DFT results

HSE06 run on LiInPb2O6 in R3 finished: calculated largest eigenvalue gap in the neighborhood of the Fermi level = 1.635 eV, calculated gap between the highest occupied and lowest unoccupied levels = 1.635 eV
WC run on Mg2ZrO4 in C2/m, V_Mg⁰, cell size N_atoms = 42 finished: calculated largest eigenvalue gap in the neighborhood of the Fermi level = 3.408 eV, calculated gap between the highest occupied and lowest unoccupied levels = 0.357 eV
HISS run on InS in Pnnm, C_S, doped with 6.25% carbon (remark: doubtful) finished: calculated largest eigenvalue gap in the neighborhood of the Fermi level = 1.493 eV [lab value: undoped InS (Pnnm): band gap 1.9 eV (single crystal, 300 K, optical measurements)]
M08-SO run on Mg2SiO4 in P-3m1, Mo substituting for Si, 1 in 6 (remark: doubtful) finished: calculated largest eigenvalue gap in the neighborhood of the Fermi level = 6.210 eV [lab value: undoped Mg2SiO4 (forsterite, Pnma): band gap 8.4 eV (single crystal)]